crystal & space group & case & method & theoretical electronic band gap [eV] & measured \\
\hline
lithium manganese telluride (LiMnTe$_{2}$) & P$\bar{3}$m1 & - & DFT (r2SCAN) & 0.00 & - \\
ordered Rb$_{0.5}$Li$_{2.5}$Sb & R$\bar{3}$m & - & DFT (r2SCAN) & 1.12 & - \\
strontium sulphate & I4$_{1}$/a & - & hybrid DFT (HSE06) & 7.97 & - \\
anhydrous beryllium sulfate & Pc & - & PBE0 & 9.60 & - \\
Cs2MgSiO4 & I-4 & - & DFT (r2SCAN) & 5.20 & - \\
Na2S2O8 & P-1 & - & hybrid DFT (HSE06) & 6.35 & - \\
Hf$_{3}$Nb$_{2}$Ga$_{4}$ intermetallic & P6$_{3}$/mcm & - & DFT (r2SCAN) & 0.00 & - \\
Si$_{5}$Te$_{8}$I$_{2}$Br$_{2}$ & P1 & - & r2SCAN+D4 & 0.98 & - \\
Li2SiTeO6 & C2 & - & DFT (r2SCAN) & 4.19 & - \\
CrSiTe3 & R-3 & - & r2SCAN+rVV10 & 0.66 & band gap 0.4 eV (layered rhombohedral R-3, single crystal, 300 K, UV-visible absorption) \\
(BrF$_{5}$)(ClF$_{5}$) & Cm & - & r2SCAN+rVV10 & 4.01 & - \\
BaInAlSe4 & I222 & - & hybrid DFT (HSE06) & 3.27 & - \\
Mg$_{3}$NbGa$_{3}$ intermetallic & R$\bar{3}$m & - & DFT (r2SCAN) & 0.00 & - \\
TlBr2 & I41/a & - & hybrid DFT (HSE06) & 2.38 & - \\
rubidium indium selenide & I4/mcm & - & r2SCAN+rVV10 & 2.26 & - \\
C$_{3}$H$_{3}$S$_{2}$Br & Fmm2 & - & r2SCAN+D4 & 1.50 & - \\
KSi$_{2}$BO$_{6}$ & R3 & - & hybrid DFT (HSE06) & 6.50 & - \\
tungsten chromium rhenium boride (W$_{2}$CrReB$_{4}$) & Pmm2 & nonmagnetic calculation & DFT (r2SCAN) & 0.00 & - \\
elpasolite Cs2NaBiBr6 & - & - & DD-r2SCANH with spin-orbit coupling & 4.26 & - \\
A-lanthanum sesquioxide & - & - & hybrid DFT (HSE06) & 5.28 & band gap 5.5 eV \\
chalcopyrite LiGaTe2 & I-42d & - & DD-RSH-CAM with spin-orbit coupling & 2.68 & band gap 2.31 eV (chalcopyrite) \\
Rb2Na9LiO6 & Pm & - & hybrid DFT (HSE06) & 3.19 & - \\
SiH$_{3}$(NH$_{2}$) & Cmc2$_{1}$ & - & hybrid DFT (HSE06) & 5.89 & - \\
LiReO4 & P3121 & - & hybrid DFT (HSE06) & 6.00 & - \\
MgInPTe & Pmn2$_{1}$ & - & HSEsol & 1.88 & - \\
RbTaS3 & Pna21, #33 & - & DFT (r2SCAN) & 1.49 & - \\
Th2Pt5In4 & R3m & - & DFT (r2SCAN) & 0.00 & - \\
Lu2Si2O7 & C2/m & - & PBE0 & 7.25 & optical gap 7.15 eV (10 K, exciton peak in synchrotron VUV luminescence excitation) \\
rubidium lithium scandium antimonide (Rb$_{2}$LiScSb$_{2}$) & P$\bar{4}$m2 & - & HSE06 with spin-orbit coupling & 1.75 & - \\
potassium hexabromostannate(IV) & P4/mnc & - & hybrid DFT (HSE06) & 2.63 & - \\
tantalum ruthenium osmium phosphide (Ta$_{2}$RuOsP$_{2}$) & Pmc2$_{1}$ & - & DFT (r2SCAN) & 0.00 & - \\
Ba$_{4}$LaSbTe$_{4}$ & R3m & - & hybrid DFT (HSE06) & 1.45 & - \\